HSEsol predicts that the (11-20) facet of In5NP2Sb2 [#160] (8.4 Å film) has a calculated E_g (direct) of 0.932 eV.
DFT-HSE06 predicts that the (001) facet of Pb2PdCl6 [#14] (16.1 Å film) has a calculated E_g (direct) of 2.990 eV.
DFT (LDA) gives Ca2ZnN2 [#139] a calculated E_g (direct) of 1.103 eV. As measured, it has a smallest direct gap of 1.9 eV (crystalline Ca2ZnN2, powder).
DFT-HSE06 predicts that VCoSi [#166] has a calculated E_g (direct) of 0.920 eV and a m_h* (harmonic average over directions) of 0.928 m_e.
HISS+SOC predicts that the (100) facet of Ca4BiTe2Br [#139] (9.4 Å film) has a calculated E_g (direct) of 1.744 eV.
HISS predicts that YNbN2 [P63/mmc] has a calculated E_g (direct) of 0.979 eV.
DFT (LDA) predicts that ordered GaTe0.5Se0.5 [#12] has a calculated E_g (direct) of 0.448 eV. As measured, GaTe0.5Se0.5 (alloy, monoclinic, C2/m) has a band gap of 1.8 eV (nanostructure, photoluminescence).
HSE06+D3(BJ) gives a 2D sheet of uranyl metaborate (UB2O6) [#15] (1 layer) a calculated E_g (direct) of 4.975 eV and a m_h* (harmonic average over directions) of 4.173 m_e.
HISS gives a 2D sheet of Mo2SSe2Te [#8] (2 layers) a calculated E_g (direct) of 1.741 eV and a m_h* (harmonic average over directions) of 0.569 m_e.
HSE06+D3(BJ) predicts that a 2D sheet of GaAl2Te3 [#12] (2 layers) has a calculated E_g (direct) of 2.334 eV.
DFT-HSE06 gives a 2D sheet of tin monosulfide (SnS) [#36] (3 layers) a calculated E_g (direct) of 1.857 eV. Experiment gives bulk SnS (α, orthorhombic) a smallest direct gap of 1.3 eV.
DFT-HSE06 predicts that the (100) facet of strontium selenite (SrSeO3) [#62] (6.2 Å film) has a calculated E_g (direct) of 5.686 eV.